Calculated properties

formula, symmetry, system, functional, remark, result, experiment
Hf3ZrW2N6, No. 146, -, SevenNet-0 (machine-learned potential), -, volume per atom 11 Å³/atom, -
Co2ZrSi2 (100) surface, No. 139, t_film = 5.6 Å, PBE, doubtful: it includes the strain energy of another functional's geometry, E_surf 2.6 J/m², -
SiO2, -, "(0001) film, about 7 Å thick, with Se for the outermost O", PBEsol+D3(BJ), -, ionization potential 6.3 eV, -
BN, -, 2D slab, r2SCAN, -, ionization potential 6.0 eV, -
SiSe2, -, 2D slab, PBEsol, doubtful: it includes the strain energy of another functional's geometry, formation energy from the elements -0.4 eV/atom, -
Ga2ScInO6, No. 1, -, SevenNet-0 (machine-learned potential), -, volume per atom 12 Å³/atom, -
ScInGa2N4, No. 1, -, PBEsol, -, volume per atom 13 Å³/atom, -
ordered Hf0.5Zr0.5O2, No. 119, -, SevenNet-0 (machine-learned potential), -, volume per atom 15 Å³/atom, -
Cs2MoTlF6, No. 225, -, r²SCAN+D3(BJ), -, net spin moment 0.3 μB/atom, -
AuGe2, No. 225, -, LDA, -, formation energy from the elements 0.1 eV/atom, -
InH2F, No. 123, "O-for-F substitution (OF), 1 out of 8", r2SCAN, -, a-axis length 3.739 Å; c-axis length 4.247 Å; avg. dopant–NN distance (2 neighbors) 2.012 Å; volume change per atom -1.710 %, -
LaTaO4, C2/m, -, PBEsol, -, volume per atom 17 Å³/atom, LaTaO4 (Cmc21): volume = 13.70 Å³/atom (diffraction)
NiCu3, No. 65, -, PBEsol, -, a-axis length 5.016 Å; b 7.011 Å; c-axis length 2.512 Å, -
VMn7CN, No. 123, -, MACE-MPA-0 (machine-learned potential), -, B_0 135 GPa, -
wurtzite AlAs (11-20) surface, -, t_film = 16.0 Å, r2SCAN, -, theoretical band gap 1.9 eV, bulk AlAs (F-43m): band gap = 2.15 eV (300 K)
W2MoS6, -, 2D slab, PBE, -, a-axis length 3.186 Å; b 16.55 Å; vertical distance between the top and bottom atoms 3.142 Å, -
In3As2Sb, P3m1, "Sn substituting for Sb, 1 in 4", PBEsol, "doubtful: the moment doesn't fit the electron count, so bands are partly filled on this k-mesh", total spin magnetic moment of the cell 0.650 μ_B; highest spin moment of any atom 0.117 μ_B, -
Ge10SiCP12, -, 2D slab, SCAN, -, ionization potential 5.9 eV, -
Hf2Zr2CN3, No. 166, -, PBE, -, a-axis length 3.251 Å; c-axis length 31.88 Å, -
WMoTe3S, -, 2D slab, HSE06, -, theoretical band gap 0.0 eV, -
MnFeNi2, No. 119, -, PBE, -, net spin moment 1.8 μB/atom, -
Ti2CN, No. 164, -, PBE, -, volume per atom 10 Å³/atom, -
Ta6SnGe, Pm-3, "neutral Ge vacancy, 32-atom cell", PBEsol, -, D(E) averaged from about 0.4 eV below to about 0.4 eV above E_F 0.990 states/eV per atom, -
L12 Ni3Pd, -, -, MACE-MPA-0 (machine-learned potential), -, volume per atom 12 Å³/atom, -